Simulation summary

PET-OMat-S+D3(BJ) (machine-learned potential) predicts that Ca3GeO8Sr3 (No. 12) (+1.5% biaxial strain in the (001) plane) has an atomic volume of 15.8 Å³/atom. DFT (PBEsol) gives the titanium rhodium carbide Ti2RhC (No. 194) an atomic volume of 12.4 Å³/atom. MEAM (force field) gives the Cu-Pt compound CuPt4 (No. 87) (+0.8% biaxial strain in the (001) plane) an atomic volume of 14.6 Å³/atom. r2SCAN meta-GGA predicts that Ag2CdGeS2Se2 (Fmm2) has an atomic volume of 24.7 Å³/atom. HSE03 predicts that MnFe2Si3 (Cmmm) (remark: doubtful) has an atomic volume of 14.0 Å³/atom. vdW-DF-cx predicts that AsGeMgO8Sb (No. 8) has an atomic volume of 12.0 Å³/atom. SevenNet-0 (machine-learned potential) gives the Nb-Fe compound Nb11Fe (No. 71) an atomic volume of 17.7 Å³/atom. DFT (PBEsol) predicts that BaS3 (barium trisulfide) (No. 113) (+1% biaxial strain in the (001) plane) has an atomic volume of 24.1 Å³/atom. In the lab, unstrained BaS3 (P21212) shows a volume of 24.16 Å³/atom (diffraction).